DFT results

When Pt2Ti (Cmmm) is calculated with SevenNet-0 (machine-learned potential), the formation energy is -0.91 eV/atom.
When AuIr (P-6m2) is calculated with GGA-PBE, the formation energy is 0.44 eV/atom.
When Mg2Ge (I4/mcm) is calculated with SCAN (remark: doubtful: it includes the strain energy of another functional's geometry), the formation energy is -0.13 eV/atom. Experimentally, Mg2Ge (Fm-3m) has a formation enthalpy of -120 kJ/mol (most negative of the published measurements).
When Pb2S2SeSn (I4/mmm) is calculated with PET-OMat-S (machine-learned potential), the formation energy is -0.51 eV/atom.
When zinc selenide (P6_3/mmc) is calculated with optB88-vdW, the formation energy is -0.44 eV/atom. Experimentally, ZnSe (F-43m) has a formation enthalpy of -0.865 eV/atom.
We ran r²SCAN on Hf2CN (R-3m) (remark: doubtful: it includes the strain energy of another functional's geometry) and found that its formation energy is -1.58 eV/atom.
When CsCl-type LaZn (Pm-3m) is calculated with PET-OMat-S (machine-learned potential), the formation energy is -0.33 eV/atom. Experimentally, it has a formation enthalpy of -60 kJ/mol, or -0.311 eV per atom (give or take 0.053, at 298 K, by solution calorimetry in tin).
When CuIrMoW (Pmm2) is calculated with rVV10, the formation energy is -0.01 eV/atom.
We ran PET-OMAD-S (machine-learned potential) on As2K4Zn (R-3m) and found that its formation energy is -0.42 eV/atom.
We ran PET-OMat-S (machine-learned potential) on HfNbCN (I41md) and found that its formation energy is -1.12 eV/atom.
We ran GGA-PBE on purple plague (AuAl2) (Fm-3m) and found that its formation energy is -0.43 eV/atom. As measured, it has a formation enthalpy of -30.2 kcal/mol (298 K).
When Al2PSb (P-4m2) is calculated with PET-OMAD-S (machine-learned potential), the formation energy is -0.28 eV/atom.
We ran GGA-PBEsol on C2NbTi (R-3m) and found that its formation energy is -0.81 eV/atom.
When Al2Ru3Ti (P4/mmm) is calculated with PET-OMAD-S (machine-learned potential), the formation energy is -0.71 eV/atom.
We ran DFT-LDA on AuGaO2 (R-3m) (remark: doubtful: it includes the strain energy of another functional's geometry) and found that its formation energy is -1.44 eV/atom.
We ran GGA-PBE on CaAl2Si2-type As2BaMg2 (remark: doubtful: the cell isn't fully relaxed) and found that its formation energy is -0.94 eV/atom.